Simulation summary

At the PBEsol level, La2PdCuSb2O2 (space group P-4m2) shows a volume of 20 Å³/atom.
According to PET-OMat-S (machine-learned potential), AgScTe2 (space group I-42d) has a volume of 35 Å³/atom.
At the HSE06 level, Zr2RuGe2 (space group P4/mbm) (+0.5% [110] uniaxial strain) shows a volume of 17 Å³/atom.
At the r2SCAN level, Co2Cu3NiAl6 (space group Pm) shows a volume of 12 Å³/atom.
At the r2SCAN level, HfPtCuIn (space group P42/mmc) shows a volume of 17 Å³/atom.
According to PET-MAD-S 1.6 (machine-learned potential), IrCu6 (space group R-3m) (+1% [0001] uniaxial strain) has a volume of 12 Å³/atom.
At the GFN1-xTB (tight binding) level, SnPb3Se2Te2 (space group Cmmm) shows a volume of 27 Å³/atom.
At the r2SCAN+rVV10 level, ordered Zr0.5Hf0.5SeTe (space group P2/m) (+3% [100] uniaxial strain) shows a volume of 29 Å³/atom.
According to PBE, BaCo6Ni3As5 (space group P63/mmc) has a volume of 15 Å³/atom.
According to vdW-DF3-opt1, MgRuGa (space group Amm2) has a volume of 15 Å³/atom.
According to r2SCAN, BiTaO4 (space group P-4m2) has a volume of 12 Å³/atom. As measured, BiTaO4 (Pnna) has a volume of 13.72 Å³/atom (diffraction).
At the MACE-MPA-0 (machine-learned potential) level, Ag5PO4Se (space group P4/nmm) shows a volume of 16 Å³/atom.
According to PET-OMat-S+D3(BJ) (machine-learned potential), C14H4S12 (space group P-1) ((010) in-plane biaxial strain of +2.4%) has a volume of 15 Å³/atom. Experiment gives unstrained C14H4S12 (P-1) a volume of 15.67 Å³/atom (292 K, diffraction).
At the PBEsol level, AgMnTiS4 (space group Imma) shows a volume of 18 Å³/atom.
At the N12 level, CsCl-type LaP shows a volume of 23 Å³/atom. When LaP (Fm-3m) is measured, the volume is 27.34 Å³/atom (diffraction).
At the SevenNet-l3i5 (machine-learned potential) level, Cs2NiRhS4 (space group P2/c) (-3% [010] uniaxial strain) shows a volume of 23 Å³/atom.